* ordered Mg<sub>0.2</sub>Zn<sub>0.8</sub>O (Cmc2<sub>1</sub>): r²SCAN compression modulus 144 GPa
* NaSr4B3N6 (Im-3m): r²SCAN compression modulus 79 GPa
* Sc<sub>5</sub>Sb<sub>4</sub>S (R-3m): r²SCAN+rVV10 compression modulus 77 GPa
* CsPd<sub>2</sub>Sn (Pmmn): r²SCAN compression modulus 29 GPa
* alpha-Si<sub>3</sub>N<sub>4</sub> (P31c): r²SCAN+rVV10 compression modulus 241 GPa [experiment: bulk modulus = 248 GPa (α, polycrystal)]
* RbEr(SeO3)Cl2 (P21/c): r²SCAN compression modulus 30 GPa
* La<sub>2</sub>NiIr<sub>2</sub> (Immm): r²SCAN compression modulus 117 GPa
* K<sub>2</sub>Pt<sub>3</sub>O<sub>8</sub> (C2/m): r²SCAN compression modulus 72 GPa
* Mg<sub>4</sub>Al<sub>6</sub>O<sub>13</sub> (I-43m): r²SCAN compression modulus 115 GPa
* Cu<sub>17</sub>Sn<sub>2</sub> (R-3m): r²SCAN+rVV10 compression modulus 137 GPa
* Ca<sub>7</sub>MgZr<sub>12</sub>O<sub>32</sub> (Cm): r²SCAN compression modulus 119 GPa
* La<sub>3</sub>InGe (Fmm2): r²SCAN compression modulus 49 GPa
* La<sub>18</sub>Mn<sub>8</sub>GaSb<sub>36</sub> (C2): r²SCAN compression modulus 56 GPa
* Sc<sub>4</sub>RuCu<sub>3</sub> (P4/mmm): r²SCAN compression modulus 106 GPa
* CrTi<sub>2</sub>O<sub>6</sub> (P-31m): GGA-PBEsol compression modulus 233 GPa
* Y<sub>7</sub>TaSi<sub>8</sub>O<sub>28</sub> (P1): r²SCAN compression modulus 144 GPa
* MgCr2S4 (Fd-3m): r²SCAN+rVV10 compression modulus 91 GPa
* DyBi<sub>2</sub>O<sub>4</sub>Br (P4/mmm): r²SCAN compression modulus 75 GPa
* AgPb<sub>4</sub>O<sub>4</sub>Cl (P4/n): r²SCAN+rVV10 compression modulus 24 GPa
* Zr<sub>5</sub>Zn<sub>39</sub> (C2/m): r²SCAN compression modulus 105 GPa
* MoP (P-6m2): r²SCAN compression modulus 230 GPa [experiment: bulk modulus = 213 GPa (WC-type hexagonal, powder, 300 K, high-pressure synchrotron XRD)]
* NiCu<sub>15</sub> (P-6m2): r²SCAN compression modulus 166 GPa
* Zn<sub>15</sub>RhO<sub>16</sub> (Cm): r²SCAN compression modulus 148 GPa
* Zn<sub>3</sub>In<sub>2</sub>F<sub>8</sub> (R-3m): r²SCAN compression modulus 15 GPa
* YZrBi (I4/mmm): GGA-PBEsol compression modulus 80 GPa
* LaAgZnAs<sub>2</sub> (P3m1): r²SCAN+rVV10 compression modulus 77 GPa
* Pu<sub>2</sub>In (P6<sub>3</sub>/mmc): r²SCAN compression modulus 51 GPa
* Ag3AsSe4 (P-43m): r²SCAN compression modulus 50 GPa
* MnCo<sub>2</sub>In<sub>8</sub> (Cmmm): r²SCAN compression modulus 64 GPa
* ordered Mg<sub>0.75</sub>Zn<sub>0.25</sub>Se (Pmn2<sub>1</sub>): r²SCAN+rVV10 compression modulus 54 GPa
* PdAu (I41/amd): r²SCAN compression modulus 169 GPa
* InTe (P63/mmc): r²SCAN compression modulus 16 GPa [experiment: InTe (I4/mcm): bulk modulus = 28.7 GPa (high-pressure diffraction)]